Simulation summary

- CdP2Sn chalcopyrite: DFT-r2SCAN cell parameter a 5.929 angstrom, lattice parameter c 11.600 angstrom [lab value: a = 5.9, c = 11.518 Å (chalcopyrite, 298 K)]
- cubic Sc2O3 (Ia-3), on the r2SCAN structure: G0W0 and the Bethe-Salpeter equation, for the lowest exciton, which may be dark or indirect calculated optical band gap energy 5.97 eV [lab value: band gap = 6.3 eV (bixbyite)]
- inverse spinel Fe2MgO4 (Imma): PBE0 NAC-corrected ω_max at Γ 739 cm⁻¹
- wulfenite (MoO4Pb) (I41/a): revPBE (remark: without LO-TO splitting) highest phonon wavenumber at q = 0 (without LO–TO splitting) 851 cm⁻¹ [lab value: highest zone-centre phonon = 866 cm⁻¹ (powder, Raman)]
- B2 PdAl (Pm-3m), on the r2SCAN structure: RPA heat of formation -0.89 eV atom⁻¹ [lab value: PdAl (phase not stated): formation enthalpy = -39 kcal/mol, or -0.846 eV/atom (298 K)]
- molybdenum sulfide Mo2S3 (P21/m): vdW-DF2 cell parameter a 6.321 angstrom, cell parameter along the b axis 3.342 angstrom, lattice parameter c 8.980 angstrom, interaxial angle β 102.78 degrees
- pyrite-type OsS2: optB86b-vdW cell parameter a 5.650 angstrom [lab value: a = 5.62 Å]
- As2CuO4 (P42/mbc): r²SCAN, harmonic (remark: with Born charges and ε∞ in PBEsol+U) NAC-corrected ω_max at Γ 784 cm⁻¹
- Bi12SiO20 (I23): DFT-r2SCAN mean atomic volume 15.8 A^3/atom [lab value: volume = 15.63 Å³/atom (diffraction)]
- KV4O10 (Cmcm): optB88-vdW heat of formation -2.58 eV atom⁻¹
- half-Heusler NiSnTi (F-43m): DFT-r2SCAN mean atomic volume 17.2 A^3/atom [lab value: volume = 17.47 Å³/atom (diffraction)]
- Ti4O7 (P-1): rVV10 cell parameter a 5.638 angstrom, cell parameter along the b axis 6.963 angstrom, lattice parameter c 7.176 angstrom, angle between the b and c axes 64.33 degrees, interaxial angle β 71.40 degrees, γ 75.34 degrees [lab value: a = 5.593 Å (X-ray diffraction, on the paper's own axes)]